Calculated properties

When lithium oxide (#225) (gap: G0W0, wavelength: 589, thickness: 500) is calculated with r²SCAN with independent particles and G0W0's gap, at 589 nm, the refractive index at 589 nm is 1.57 and the birefringence at 589 nm is 0.000. When Li2O (Fm-3m) is measured, the refractive index is 1.644 (at 589 nm, handbook value).